1. SnPbSi in P-3m1: LDA lowest ω_opt(Γ) (< 0 if imaginary) 21.36 cm⁻¹
2. zinc-blende BP in F-43m, -2.4% uniaxial strain along [001]: optB88-vdW computed VBM–CBM gap 1.01 eV; vs experiment: unstrained BP (F-43m): band gap = 2.0 eV (300 K)
3. SnAl4 in I4/m, #87: LDA formation energy 0.11 eV atom⁻¹
4. CdTa2Cl6 in C2/m, #12: HSE06+D3(BJ) lowest ω_opt(Γ) (< 0 if imaginary) 10.95 cm⁻¹
5. BeBa3N2O in P4/mmm, #123: r2SCAN volume per atom 20.7 A^3/atom
6. Zn2CdS3 in Cc, #9: HSE06 volume per atom 21.6 A^3/atom
7. Ga2HfMg in P4/mmm, #123: PET-OMAD-S (machine-learned potential) (remark: without LO-TO splitting) highest Γ-point phonon frequency 285 cm⁻¹
8. Rh7Co in Fm-3m, #225: PBEsol (remark: not the ground state) DOS near EF (about ±0.2 eV) 1.339 states/eV per atom, DOS spin polarization near EF 1.64 %, Hill-averaged shear modulus GH 158.4 GPa, polycrystalline Young's modulus (Hill) 399.2 GPa, C11 426.1 GPa, C12 202.2 GPa